Cs$_{2}$Ca$_{2}$AsSb [P4mm], in the unit cell of Cs$_{2}$Sr$_{2}$AsSb | HSE06 (remark: doubtful) | harmonic average of the effective mass of holes over crystal directions: 1.868 m_e
Co$_{6}$BSnPb [P4/nmm] | mTASK | calculated band gap E$_{g}$: 0.0 eV
LaCu$_{7}$O$_{12}$ [Im$\bar{3}$] | MACE-MPA-0 (machine-learned potential) | atomic volume: 10 A^3/atom
MgHgCd2Te4 [R3m] | MACE-MPA-0+D3(BJ) (machine-learned potential) | K$_{0}$: 38 GPa
Ta$_{2}$Mo$_{5}$ [C2/m] | r2SCAN+rVV10 | heat of formation: -0.2 eV atom⁻¹
La$_{4}$PTe$_{2}$O [P2/m] | r2SCAN | mean distance d$_{avg}$ of the 6 nearest atoms from the O site: 2.760 angstrom
C$_{9}$H$_{7}$N$_{5}$ [P$\bar{1}$] | LDA (remark: doubtful) | harmonic average of the effective mass of holes over crystal directions: 2.938 m_e
C3H5AuClN [P21/m], at 4 GPa | HSE06+D3 | calculated lowest direct bandgap: 4.338 eV | harmonic average of the effective mass of holes over crystal directions: 2.031 m_e
Ba$_{2}$UMnS$_{6}$ [Fm$\bar{3}$m], uniaxial [110] strain of +1% | HISS | calculated band gap E$_{g}$: 1.2 eV
Ga5P2AsSb2 [I-4m2] | PBEsol | K$_{0}$: 66 GPa
Te [P3$_{1}$21], uniaxial [0001] strain of -1.2% | BLYP | energy relative to the unstrained structure: 0.590 meV atom⁻¹ | σ$_{uniaxial}$ (tensile > 0): -0.304 GPa
6H-ZnS [P6$_{3}$mc] | HSE06 | calculated band gap E$_{g}$: 3.3 eV; vs expt.: band gap 3.84 eV (6H)
CdHgSTe [P3m1], +0.5% biaxial strain in the (11-20) plane | LDA | calculated band gap E$_{g}$: 0.0 eV
rhombohedral BiFeO3 [R3c], +5.4% shear strain between [0001] and [11-20] | PBEsol (remark: doubtful: two programs disagree under PBEsol) | average electron effective mass: 4.34 m_e
Cs$_{3}$NaPd$_{2}$H$_{4}$ [Amm2] | vdW-DF3-opt1 | heat of formation: -0.3 eV atom⁻¹
Ti$_{4}$Ni$_{3}$ [P6/mmm] | r2SCAN | D$_{calc}$: 6.428 g/cc | average nearest-neighbour interatomic distance: 2.489 angstrom | lattice parameter a: 4.800 angstrom | unit-cell edge length c: 4.758 angstrom | mean first-shell distance at the Ti site: 2.822 angstrom
C13H16Ru [P212121], at 8 GPa | PET-MAD-S 1.6+D3(BJ) (machine-learned potential) | atomic volume: 6 A^3/atom; vs expt.: C13H16Ru (P212121) at ambient pressure: volume 8.90 Å³/atom (150 K, diffraction)
C$_{2}$As$_{2}$F$_{12}$N$_{2}$Te$_{4}$ [P2$_{1}$/c] | r2SCAN+D3(BJ) (remark: without LO-TO splitting) | ω$_{max}$(Γ): 2388 cm⁻¹
RhPb$_{2}$ [Fm$\bar{3}$m] | PET-OMat-S (machine-learned potential) | Hill shear modulus: 4.34 GPa | Hill Young's modulus E$_{H}$: 12.77 GPa | elastic stiffness constant C$_{11}$: 100.5 GPa | elastic stiffness constant C$_{12}$: 60.81 GPa | elastic stiffness constant C$_{44}$: 0.33 GPa | Poisson's ratio (Voigt–Reuss–Hill average): 0.471
SrMg$_{2}$Sb$_{2}$O$_{8}$ [R$\bar{3}$], (0001) in-plane biaxial strain of +2.25% | r2SCAN | average electron effective mass: 0.38 m_e
Sr$_{2}$Cu$_{2}$Cr$_{2}$TeS$_{5}$ [Pm] | r2SCAN | K$_{0}$: 61 GPa
BaYMn$_{2}$O$_{6}$ [P4/mmm] | r2SCAN | N(E) within ~0.2 eV of E$_{F}$: 0.104 states/eV per atom | spin polarization near E$_{F}$: 100 % | maximum spin magnetic moment on a single atom: 3.298 μB
VSn$_{2}$Se$_{6}$ [C2/m] | MS-PBEl | magnetic moment: 0.1 μB per atom
Ni$_{4}$CrSe$_{8}$ [F$\bar{4}$3m] | PET-OMat-S (machine-learned potential) (remark: not the ground state) | atomic volume: 20 A^3/atom
Ca$_{3}$Ag$_{3}$AsP$_{2}$ [P$\bar{6}$] | PBEsol | heat of formation: -0.8 eV atom⁻¹
Cs$_{2}$PdHg$_{2}$Cl$_{8}$ [C2/m] | r2SCAN | calculated band gap E$_{g}$: 2.1 eV
C18H10I2N2 [P21/c] | MVS | calculated lowest direct bandgap: 2.420 eV
In6AlSb7 [R3m], -1.5% uniaxial strain along [1-100] | r2SCAN | average Poisson strain: 0.406 %
Co$_{2}$Cu$_{4}$Al [C2/m], (001) in-plane biaxial strain of -1% | EAM (force field) (remark: doubtful: it relaxed to a cell whose proportions differ from the given one's by over 8%) | energy relative to the unstrained structure: 1.383 meV atom⁻¹ | mean in-plane normal stress in the tension-positive convention: -1.841 GPa
rhombohedral LaCrO3, biaxial ε∥ = +1.5%, (10-10) plane | mBJ | magnetic moment: 0.0 μB per atom
Mg$_{2}$Pt$_{4}$AlGa$_{3}$ [C2] | r2SCAN | heat of formation: -0.8 eV atom⁻¹
SrMg$_{2}$Au$_{2}$Al$_{2}$ [R$\bar{3}$m] | optB88-vdW | heat of formation: -0.5 eV atom⁻¹